First-principles data

formula & space group & case & theory & remark & result & experimental value \\
\hline
Na$_{2}$Li$_{2}$ZrO$_{4}$ & C2/m, No. 12 & - & r²SCAN & - & conduction-band effective mass 0.65 m0 & - \\
Fe$_{2}$CoNiPd$_{4}$P$_{4}$ & I$\bar{4}$2m, No. 121 & - & LDA (VWN) & doubtful: it includes the strain energy of another functional's geometry & formation energy referenced to the P$\bar{4}$m2 phases of FeCoPd$_{2}$P$_{2}$ and FeNiPd$_{2}$P$_{2}$ -8.358 meV per atom & - \\
Cd$_{5}$S$_{2}$SeTe$_{2}$ & I$\bar{4}$m2, No. 119 & - & PET-OMat-S+D3(BJ) (machine-learned potential) & - & bulk modulus B 49 GPa & - \\
Al$_{2}$SnSe & I$\bar{4}$2d, No. 122 & - & LDA & - & elastic stiffness constant C$_{33}$ 81.00 GPa; elastic stiffness constant C$_{44}$ 35.20 GPa; Voigt-Reuss-Hill Poisson ratio ν$_{VRH}$ 0.281; longitudinal acoustic velocity (polycrystalline average) 4.739 km/s; transverse wave speed c$_{T}$ in a polycrystalline solid 2.617 km/s; Debye temperature Θ$_{D}$ from the average sound velocity 293.7 K & - \\
VTiWSi6 & P2 & - & optB88-vdW & doubtful: it includes the strain energy of another functional's geometry & formation energy per atom -0.31 eV per atom & - \\
AgAlS2 & P63/mmc & - & HSE06 & - & theoretical E$_{g}$ 2.60 eV & AgAlS2 (I-42d): band gap = 3.19 eV (the energy of the direct band-edge exciton, at 300 K, by thermoreflectance spectroscopy, on a single crystal) \\
LaNiAl$_{3}$ & I$\bar{4}$m2, No. 119 & using the LaNiGa$_{3}$ cell parameters & AM05 & - & theoretical E$_{g}$ 0.00 eV & - \\
Zr2AgSi & P4/mmm & - & PET-MAD-S 1.6 (machine-learned potential) & - & mean atomic volume 18.5 A^3/atom & - \\
Cu$_{2}$CdTiSTe$_{3}$ & Cm, No. 8 & - & r²SCAN & - & theoretical min. direct gap 0.632 eV & - \\
SnSiO$_{4}$ & I$\bar{4}$, No. 82 & biaxially strained by +1.5% in the (001) plane & DD-r²SCANH & - & theoretical min. direct gap 7.992 eV & - \\
In$_{2}$SeBr$_{6}$ & I4/m, No. 87 & - & r²SCAN & - & mean atomic volume 31.5 A^3/atom & - \\
CoRh$_{4}$Al$_{5}$ & P4/m, No. 83 & - & mBEEF & doubtful: it includes the strain energy of another functional's geometry & formation energy per atom -1.17 eV per atom & - \\